DFT results

Compound, Space group, System, Method, Remark, Result, measured
Pt₂Rh₇, "P-31m, trigonal", "(0001) slab, d_slab = 13.2 Å", mBEEF, doubtful: it includes the strain energy of another functional's geometry, surface energy γ 2.20 J/m^2, -
Zn₆SiGe₂O₁₂, "P1, triclinic", -, WC, -, m_h* (harmonic average over directions) 3.415 m_0, -
platinum disulfide, "P6₃mc, hexagonal", "atomically thin sheet, 4-layer-thick film", rev-vdW-DF2, -, calculated E_gap 0.80 eV, "PtS2 (1T layered, P-3m1): band gap = 1.03 eV (few layers, film, 3.8 nm, 77 K, STS)"
CuSrSi₃, "I4mm, tetragonal", "neutral Si vacancy (VSi) (4-fold site), 25-atom host supercell, chemical potentials taken from the elemental phases", MACE-MPA-0 (machine-learned potential), -, E_f 0.20 eV, -
Zn₂Hg₂CdTe₅, "P1, triclinic", "Zn-site Li (LiZn) (site 2 of 2), substituted fraction x = 1/6", DFT (PBEsol), -, ΔE_sub -0.50 eV, -
FeCo5, P-3m1, "(10-10) surface, 6.8 Å film", HSE12s, "doubtful: the cells may differ in a second way, such as a distortion that only some of them made, so their differences needn't come from the stated change", net spin moment 2.25 μB per atom, -
Ir2ZnAl, P4/mmm, -, optB88-vdW, -, calculated E_gap 0.00 eV, -
magnesium orthogermanate, "Pbam, orthorhombic", "(010) slab, d_slab = 9.0 Å", HISS, -, calculated E_gap 6.09 eV, "Mg2GeO4 (spinel, Fd-3m): optical gap = 5.1 eV (film, spectroscopic ellipsometry)"
AlAuTi, "I4mm, tetragonal", "Al-site In (InAl), substituted fraction x = 1/9", AM05, -, mean density of states in a window of roughly ±0.4 eV centred on E_F 0.665 states/eV per atom, -
Cd₅S₂Se₃, "R3m, rhombohedral", "(11-20) slab, d_slab = 8.5 Å", DFT (PBEsol), -, surface energy γ 0.35 J/m^2, -
zircon-type lutetium orthovanadate, -, "vanadium-site Ru (Ru_V), substituted fraction x = 1/6", HSE06 hybrid DFT, doubtful, calculated largest spacing between adjacent energy levels near the Fermi level 1.453 eV, "LuVO4 (I41/amd): optical gap = 3.76 eV (at an unstated temperature, by optical absorption, on a single crystal)"
H3OBr, R3m, "N substituting for O, 1 in 9", MVS, "doubtful: differences from other cells or methods may come from unequal k-meshes, smearings or other settings", maximum atom-resolved spin moment 0.614 Bohr magnetons, -
alpha′-aluminum hydride, -, "neutral H vacancy (VH) (site 4 of 4), supercell of 72 atoms", r2SCAN meta-GGA, -, calculated largest spacing between adjacent energy levels near the Fermi level 1.596 eV; calculated energy gap between occupied and unoccupied states 1.328 eV, "undoped AlH3 (R-3c): optical gap = 3.72 eV (powder, UV-vis diffuse reflectance absorption edge)"
CoFe₂, "P-6m2, hexagonal", -, DFT (PBEsol), -, mean density of states in a window of roughly ±0.4 eV centred on E_F 1.589 states/eV per atom, -
LiIrF6, R-3, "Ca substituting for Li, 1 in 4", AM05, -, mean density of states in a window of roughly ±0.4 eV centred on E_F 0.664 states/eV per atom; spin polarization around the Fermi energy -47.00 %; total spin magnetic moment of the cell 5.129 Bohr magnetons; maximum atom-resolved spin moment 1.064 Bohr magnetons, -
Zn₂CdMgO₄, "P2/m, monoclinic", "neutral Cd on the Mg site (CdMg), supercell of 32 atoms", HISS, -, calculated largest spacing between adjacent energy levels near the Fermi level 3.100 eV; calculated energy gap between occupied and unoccupied states 3.100 eV, -
Mg₃SSe₂, "Cc, monoclinic", -, r2SCAN+rVV10, doubtful, m_h* (harmonic average over directions) 0.642 m_0, -
MnNi4Si5Ge, Cm, -, r2SCAN+rVV10, -, mean density of states in a window of roughly ±0.4 eV centred on E_F 0.341 states/eV per atom; spin polarization around the Fermi energy -10.40 %; maximum atom-resolved spin moment 4.020 Bohr magnetons, -
AlWO₄, "Cmmm, orthorhombic", "W-site Ta (TaW), substituted fraction x = 1/4", WC, doubtful: the cell's symmetry or starting geometry may have kept it from a lower structure, mean density of states in a window of roughly ±0.4 eV centred on E_F 0.220 states/eV per atom, -
W₂CuSrO₈, "P-1, triclinic", "Sr-site Ba (BaSr), substituted fraction x = 1/4", r2SCAN meta-GGA, -, unit-cell edge length a 4.847 angstrom; lattice parameter b 5.871 angstrom; lattice parameter c 6.668 angstrom; mean distance between the dopant and its 6 nearest neighbours 2.661 angstrom; volumetric strain based on volume per atom 1.965 %, -
Ruddlesden-Popper Fe₂Sr₃O₆, -, "(101) slab, d_slab = 11.2 Å", HSE06 hybrid DFT, not the ground state, maximum atom-resolved spin moment 4.006 Bohr magnetons, -
Al₃B₃P₄As₂, "P3m1, trigonal", "neutral B vacancy (VB) (next to 4 P), supercell of 48 atoms", r2SCAN+D3(BJ), -, maximum atom-resolved spin moment 0.084 Bohr magnetons, -
Zn₃Ir₂Ti₃, "P-62m, hexagonal", "(10-10) slab, d_slab = 18.1 Å", rev-vdW-DF2, -, E_vac − E_F 4.36 eV, -
TiNb3Mo4, Pmmm, "Hf substituting for Nb (site 1 of 2), 16.7% Hf", vdW-DF2, doubtful, mean density of states in a window of roughly ±0.4 eV centred on E_F 1.155 states/eV per atom, -
Al₂Ga₃Sr₃, "P2₁/m, monoclinic", "neutral Ga vacancy (VGa) (9-fold site), supercell of 32 atoms", r2SCAN meta-GGA, -, mean density of states in a window of roughly ±0.4 eV centred on E_F 0.358 states/eV per atom, -
NbW2Ta, Immm, -, r2SCAN meta-GGA, -, "mean density of states in a window of roughly ±0.4 eV centred on E_F 0.740 states/eV per atom; Voigt–Reuss–Hill shear modulus 67.46 GPa; Young's modulus E in the Hill approximation 185.7 GPa; ν_VRH 0.376; speed of sound (longitudinal, polycrystalline) 4.628 km/s; aggregate shear-wave velocity V_S 2.060 km/s", -
TaWN, P31m, "C substituting for N (site 2 of 2), 1 in 9", rMS-RPBEl, -, mean density of states in a window of roughly ±0.4 eV centred on E_F 0.482 states/eV per atom, -
FeScLa₂O₆, "P-1, triclinic", "neutral interstitial O (Oᵢ), supercell of 30 atoms", HISS, not the ground state; doubtful, calculated largest spacing between adjacent energy levels near the Fermi level 4.368 eV, -
Y4ScCu5, P4/mmm, -, r2SCAN meta-GGA, -, heat of formation -0.24 eV atom⁻¹, -
AlInTeS₂, "Cm, monoclinic", -, r2SCAN+D3(BJ), -, calculated E_gap 1.05 eV, -
MoW₂Ge₃Si₃, "I4mm, tetragonal", "(110) slab, d_slab = 4.6 Å", DFT (PBEsol), -, surface energy γ 2.10 J/m^2, -
orthorhombic PtSi, Pnma, -, rev-vdW-DF2, -, mean density of states in a window of roughly ±0.4 eV centred on E_F 0.244 states/eV per atom, -